DFT results

When InGeBiS (P3m1) is calculated with rev-vdW-DF2 (remark: doubtful: the gap is so narrow that the bands may be inverted), the hole mass (harmonic mean over directions) is 0.203 m_e. When Au3AgBi2 (#139) is calculated with PBEsol, the volume is 23 Å³ per atom. We ran HSE06 on Ga5Al3Sb4As4 (#38) (ε_[100] = +1.5%, uniaxial) and found that its computed smallest direct gap is 0.843 eV. We ran MACE-MPA-0 (machine-learned potential) on HgZn3STe3 (Amm2) and found that its volume is 29 Å³ per atom. We ran PET-OMat-S (machine-learned potential) on β-Sn (I41/amd) (-1.5% uniaxial strain along [110]) and found that its energy relative to the unstrained cell is 0.903 meV/atom and its uniaxial stress, positive in tension is -0.706 GPa. When MoCu4 (#87) is calculated with vdW-DF2, the formation energy is 0.3 eV per atom. We ran r2SCAN+SOC on ZrPdCuSn (#216) and found that its formation energy is -0.5 eV per atom. When TiVS4 (#10) (same cell size and shape as HfVS4) is calculated with r2SCAN+D3(BJ), the magnetic moment is 0.2 μB per atom. When stannite Cu2CdSiTe4 (I-42m) is calculated with HSE06 (remark: doubtful: it includes the strain energy of another functional's geometry), the formation energy is -0.3 eV per atom. We ran r2SCAN on GaAl4PN4 (#1) and found that its volume is 12 Å³ per atom. When Sc2NiTl (#123) is calculated with LDA, the density of states within about 0.2 eV of the Fermi level is 0.652 states/eV per atom and the mean Fermi velocity is 4.406 10⁵ m/s. When ordered ZnS0.5Se0.5 (#115) is calculated with HSE06, the computed smallest direct gap is 2.681 eV. We ran r2SCAN-L on CdBe5S5Se (#156) and found that its formation energy is -1.0 eV per atom. We ran PBEsol on Li2LaBiSe4 (#10) and found that its electron effective mass is 0.34 electron masses. When CsKCa2Sb2 (#99) is calculated with PBEsol, the static dielectric constant is 13. When Ga5N2Sb3 (#160) is calculated with PET-MAD-S 1.6 (machine-learned potential), the volume is 21 Å³ per atom. When Hf2CrMn3 (R-3m) is calculated with PBEsol, the transverse speed of sound in a polycrystal is 2.420 km/s and the elastic Debye temperature is 337.7 K. When B3 magnesium telluride (ε_[110] = +2.4%, uniaxial) is calculated with PBEsol, the computed band gap is 2.3 eV. Experimentally, unstrained MgTe (F-43m) has a band gap of 3.6 eV. We ran PBEsol on Sc2NiZn3 (#166) and found that its resistivity times mean free path, ρλ (in the basal plane) is 10.47 10⁻¹⁶ Ω m², its resistivity times mean free path, ρλ (along c) is 11.55 10⁻¹⁶ Ω m², its Poisson's ratio (Hill average) is 0.285, its longitudinal speed of sound in a polycrystal is 5.382 km/s, its transverse speed of sound in a polycrystal is 2.953 km/s and its elastic Debye temperature is 394.4 K. We ran PET-OMAD-S (machine-learned potential) on GeS2 (germanium disulphide) (#43) (ε_[010] = -1.6%, uniaxial) (remark: without LO-TO splitting) and found that its highest zone-center phonon is 423 cm⁻¹. We ran PBEsol on Cd4Hg2Se2Te3S (#5) (remark: doubtful: it relaxed to a cell whose proportions differ from the given one's by over 8%) and found that its highest zone-centre vibration of the computed cell is 254.1 cm⁻¹ and its energy of mixing from Cd2HgSeTe2 and Cd2HgSeS2 in the Imm2 structure is 15.20 meV/atom. When CaMgGe (P63/mmc) is calculated with HISS, the density of states within about 0.2 eV of the Fermi level is 0.062 states/eV per atom, the shear modulus (Hill average) is 35.05 GPa, the Young's modulus (Hill average) is 82.70 GPa, the elastic constant C11 is 118.1 GPa, the elastic constant C12 is 37.15 GPa and the elastic constant C13 is 24.58 GPa. We ran HSE06 on PbHgSn2Se4 (#47) and found that its density of states within about 0.2 eV of the Fermi level is 0.076 states/eV per atom. We ran HSE06 on MgV2Rh3 (P4/mmm) and found that its density of states within about 0.2 eV of the Fermi level is 0.690 states/eV per atom, its shear modulus (Hill average) is 56.37 GPa, its Young's modulus (Hill average) is 151.6 GPa, its elastic constant C11 is 222.5 GPa, its elastic constant C12 is 160.2 GPa and its elastic constant C13 is 117.2 GPa. We ran PET-MAD-S 1.6 (machine-learned potential) on IrB (Immm) and found that its volume is 11 Å³ per atom. When calcite-type zinc(II) carbonate (biaxial ε∥ = -3%, (11-20) plane) is calculated with PBEsol, the lowest optical phonon at the zone centre (negative if imaginary) is 134.3 cm⁻¹, the mean lattice thermal conductivity at 300 K is 6.069 W/(m K), the lattice thermal conductivity across the c axis at 300 K is 6.087 W/(m K), the lattice thermal conductivity along the c axis at 300 K is 6.034 W/(m K) and the mean lattice thermal conductivity at 300 K with a single isotope of each element is 6.171 W/(m K). In the lab, unstrained ZnCO3 (R-3c) shows a thermal conductivity of 3.43 W/(m K) (polycrystal, 97% dense, 308 K, steady state). In the lab, unstrained ZnCO3 (smithsonite, R-3c) shows a thermal conductivity of 2.56 W/(m K) (298 K). We ran CHGNet 0.3.0 (machine-learned potential) on B5PAsSb3 (#160) (remark: without LO-TO splitting) and found that its highest zone-center phonon is 806 cm⁻¹. We ran GLLB-SC on Mg2Cd3SSe4 (#44) and found that its hole mass (harmonic mean over directions) is 0.719 m_e. We ran r2SCAN on CdMg6S7 (R3m) and found that its formation energy is -1.5 eV per atom. We ran GLLB-SC on GaAl2N3 (#71) and found that its computed band gap is 4.7 eV. Measurements on GaAl2N3 (alloy, P63mc) find a band gap of 4.87 eV (film, optical transmittance and reflectance). We ran evGW0@r2SCAN on SICl (P1) and found that its computed smallest direct gap is 3.394 eV. We ran HSE06 on MgPt2Ni (#65) (applied [010]–[100] shear of +6.75%) and found that its computed band gap is 0.0 eV.